compound & symmetry & case & method & remark & result & experiment \\
\hline
Hg$_2$TeS & R-3m & - & DFT (PBEsol) & - & density of states at the Fermi level 0.553 states/eV per atom & - \\
8H-ZnS & - & - & HSE06@PBE & - & computed band gap 3.17 eV & band gap = 3.83 eV (8H) \\
Ti$_2$N$_2$ClBr & - & 2D sheet & DFT (PBE) & - & mean in-plane Young's modulus of the sheet 116.5 N/m & - \\
PtTe$_2$ & P-3m1 & biaxial ε$_∥$ = -0.5%, (10-10) plane & DFT (PBE) & without LO-TO splitting & highest zone-center phonon frequency 163 cm⁻¹ & - \\
GdMn4Si2 & Pnnm & - & PBE+U & - & largest spin moment on one atom 6.900 μB & - \\
Ti$_2$PbSrO$_6$ & Fm-3m & +2% equibiaxial strain in (001), other strain components zero & DFT (PBEsol) & - & energy relative to the unstrained cell 11.82 meV/atom; mean in-plane stress, positive in tension 7.963 GPa & - \\
Cd$_8$S$_5$Se$_3$ & Pm & +1% [001] uniaxial strain, lateral dimensions fixed & HSE06@PBE & - & computed band gap 1.74 eV & - \\
Sn$_2$SSe & - & 2D sheet, +2.4% uniaxial strain along the shortest lattice vector & PET-OMAD-S (machine-learned potential) & - & energy relative to the unstrained cell 1.876 meV/atom; uniaxial stress, positive in tension 0.585 N/m & - \\
Cd$_3$HgS$_2$Te$_2$ & P3m1 & - & Stillinger-Weber (force field) & - & bulk modulus 48 GPa & - \\
Y$_2$NF$_2$Br & P-6m2 & at 1.5 gigapascals & HSE06@PBE & - & computed band gap 4.06 eV & - \\
wurtzite MgSe & P6$_3$mc & - & DFT (PBEsol) & - & computed band gap 2.53 eV & MgSe (zincblende, F-43m): band gap = 4.0 eV \\
Rh$_2$Ni & I4/mmm & - & WC & - & density of states within about 0.2 eV of the Fermi level 1.715 states/eV per atom; mean Fermi velocity 3.491 10⁵ m/s & - \\
BaSr2MgGe2O8 & P-3m1 & - & r2SCAN meta-GGA & - & shear modulus (Hill average) 61.33 GPa; Young's modulus (Hill average) 153.0 GPa; elastic constant C11 173.9 GPa; elastic constant C12 60.21 GPa; elastic constant C13 45.19 GPa & - \\
β-NaS & P63/mmc & at 6 GPa & SevenNet-l3i5 (machine-learned potential) & - & volume 19.1 Å³ per atom & NaS (R-3m) at ambient pressure: volume = 26.23 Å³/atom (diffraction) \\
Ag$_2$Ba$_2$CTe & P-6m2 & constrained to the Ba$_2$Ag$_2$CSe lattice & DFT (PBEsol) & doubtful: the gap is so narrow that the bands may be crossed or inverted & computed smallest direct gap 0.192 eV & - \\
SnSi$_4$C$_5$ & R3m & +3% equibiaxial strain in (0001), other strain components zero & DFT-LDA & - & hole mass (harmonic mean over directions) 0.638 m_e; energy relative to the unstrained cell 32.22 meV/atom; mean in-plane stress, positive in tension 14.55 GPa & - \\
MgBi2O6 & P42/mnm & - & MACE-MPA-0 (machine-learned potential) & - & volume 13.4 Å³ per atom & - \\
Sc$_4$CN$_3$ & Pm-3m & - & DFT (PBEsol) & - & Poisson's ratio (Hill average) 0.212; longitudinal speed of sound in a polycrystal 9.591 km/s; transverse speed of sound in a polycrystal 5.798 km/s; elastic Debye temperature 845.6 K & - \\
NiHfGeSi & Pmn2$_1$ & biaxial ε$_∥$ = +1.2%, (010) plane & DFT (PBEsol) & - & volume 14.8 Å³ per atom & - \\
BPS$_4$ & I222 & +3.6% equibiaxial strain in (001), other strain components zero & CHGNet 0.3.0+D3(BJ) (machine-learned potential) & doubtful: it relaxed to a cell whose proportions differ from the given one's by over 8% & lowest optical phonon at the zone centre (negative if imaginary) 38.05 cm⁻¹ & - \\
NbTiHf$_2$N$_4$ & Pmn2$_1$ & biaxial ε$_∥$ = +1%, (001) plane & PET-OMAD-S (machine-learned potential) & - & energy relative to the unstrained cell 3.431 meV/atom; mean in-plane stress, positive in tension 5.084 GPa & - \\
Ti$_3$TaSi$_4$ & Pmmm & uniaxial strain ∥ [100]: -0.8% & PET-OMAD-S (machine-learned potential) & - & energy relative to the unstrained cell 0.321 meV/atom; uniaxial stress, positive in tension -0.876 GPa & - \\
AlOsBa$_2$O$_6$ & Fm-3m & - & LAK & not the ground state; doubtful: a missing or small moment may come from starting with too little spin, or none & volume 12.7 Å³ per atom & - \\
ZrPdP$_2$ & P4/nmm & - & SevenNet-0 (machine-learned potential) & - & volume 16.4 Å³ per atom & - \\
BiSbTe$_3$ & - & 2D sheet & rSCAN & doubtful & ionization potential 5.43 eV & - \\
CSi$_2$O$_6$ & C222 & - & DFT (PBE) & - & computed smallest direct gap 6.042 eV & - \\
BaHfTi2O7 & Imma & - & DFT-LDA & - & hole mass (harmonic mean over directions) 0.665 m_e & - \\
MnTiO2Br2 & Pmm2 & - & rev-vdW-DF2 & - & largest spin moment on one atom 4.302 μB & - \\
IrTaO$_4$ & P2$_1$/c & - & vdW-DF-cx & doubtful: the gap is so narrow that the bands may be inverted & mean electron effective mass 0.95 electron masses & - \\
BiKCl$_4$ & - & 2D sheet & DFT (PBEsol) & - & ionization potential 7.40 eV & - \\
SnZnO$_2$ & P4/nmm & - & PBE+D3(BJ) & - & mean electron effective mass 0.38 electron masses & - \\
HfGe$_2$SiO$_8$ & P3 & biaxial ε$_∥$ = +2.4%, (0001) plane & HSE06@PBE & - & computed smallest direct gap 5.220 eV & - \\